Volume: theory against experiment

Li3Au (Fm-3m): lab: 15.64 Å³/atom (diffraction) | calculated: LDA 14.19 Å³/atom; PBEsol 15.03 Å³/atom; r2SCAN+rVV10 15.1 Å³/atom; MS2 15.21 Å³/atom; r²SCAN 15.31 Å³/atom
Na3Sc(BO3)2 (P21/c): lab: 11.13 Å³/atom (153 K, diffraction) | calculated: the RPA on the volume (on PBEsol's orbitals) 11.1 Å³/atom; r²SCAN 11 Å³/atom
La5AgTi2O7S5 (Pnma): lab: 17.91 Å³/atom (diffraction) | calculated: r²SCAN 17.94 Å³/atom
DyTiGe (P4/nmm): lab: 20.63 Å³/atom (diffraction) | calculated: r²SCAN 20.92 Å³/atom; PBE 21.07 Å³/atom